{"compound": "Zr₅Zn₄Al", "space_group": "P4/mmm", "method": "PBEsol", "volume [Å³/atom]": 18}
{"compound": "Pd3Hf", "space_group": "Pm-3m", "method": "BEEF-vdW", "volume [Å³/atom]": 16, "measured": "Pd3Hf (P63/mmc): volume 15.57 Å³/atom (diffraction)"}
{"compound": "Zr₄AlSiC₂", "space_group": "P6̄m2", "method": "PBEsol", "volume [Å³/atom]": 16}
{"compound": "NbPt₂Se₄Te₂", "space_group": "Cm", "system": "+1% [010] uniaxial strain", "method": "r2SCAN+rVV10", "volume [Å³/atom]": 24}
{"compound": "Pb2SnSSe2", "space_group": "Imm2", "method": "PBEsol", "volume [Å³/atom]": 27}
{"compound": "MnCu₃Te₂Se₂", "space_group": "Cmm2", "method": "SevenNet-l3i5 (machine-learned potential)", "volume [Å³/atom]": 23}
{"compound": "orthorhombic LaInO3", "space_group": "Pnma", "method": "r2SCAN", "volume [Å³/atom]": 14, "measured": "volume 13.97 Å³/atom (295 K, diffraction)"}
{"compound": "Ca₄N₂Se", "space_group": "Cmcm", "system": "at 20 GPa", "method": "PBEsol", "volume [Å³/atom]": 16}
{"compound": "C₂CuN₂Se₂", "space_group": "C2/m", "system": "at 0.5 GPa", "method": "r2SCAN+D3(BJ)", "volume [Å³/atom]": 17}
{"compound": "TaNbPt", "space_group": "Fmmm", "method": "PBEsol", "volume [Å³/atom]": 17}
{"compound": "Mn₆ZnSnN₂", "space_group": "P4/mmm", "method": "r2SCAN", "remark": "doubtful", "volume [Å³/atom]": 13}
{"compound": "WNi₅Al₄", "space_group": "P4/mmm", "system": "biaxially strained by +3% in the (001) plane", "method": "PBEsol", "volume [Å³/atom]": 12}
{"compound": "MnNiSn", "space_group": "P63/mmc", "method": "PBEsol", "volume [Å³/atom]": 14}
{"compound": "MgLa₂GeO₆", "space_group": "R3̄", "system": "biaxially strained by -1% in the (0001) plane", "method": "r2SCAN", "volume [Å³/atom]": 12}
{"compound": "ordered Ga₀.₄Sc₀.₆N", "space_group": "C2/m", "system": "biaxially strained by +3% in the (010) plane", "method": "r2SCAN", "volume [Å³/atom]": 11}
{"compound": "Pd₉Ni₂Au", "space_group": "P4/mmm", "system": "at 12 GPa", "method": "r2SCAN", "remark": "doubtful", "volume [Å³/atom]": 14}
{"compound": "Sc₆CoNi", "space_group": "Pmmm", "system": "+2.4% [010] uniaxial strain", "method": "PBEsol", "volume [Å³/atom]": 20}
{"compound": "Ti₃MoCo₂Si₂Ge", "space_group": "Amm2", "method": "MACE-MPA-0 (machine-learned potential)", "volume [Å³/atom]": 14}
{"compound": "Cs2LiBiI6", "space_group": "Fm-3m", "method": "PBEsol", "volume [Å³/atom]": 42}
{"compound": "W₃Mo₄", "space_group": "Fmm2", "method": "EAM (force field)", "volume [Å³/atom]": 16}
{"compound": "BPH5Br", "space_group": "Cmc21", "method": "r2SCAN+D3(BJ)", "volume [Å³/atom]": 14}
{"compound": "Ag₂ZnSiS₂Te₂", "space_group": "Cm", "method": "HSE06", "volume [Å³/atom]": 25}
{"compound": "Ge7Si6C", "space_group": "R3m", "system": "at 12 GPa", "method": "PBEsol", "volume [Å³/atom]": 18}
{"compound": "C₇H₃F₂N", "space_group": "P2₁/m", "method": "rVV10", "volume [Å³/atom]": 11, "measured": "volume 11.80 Å³/atom (172 K, diffraction)"}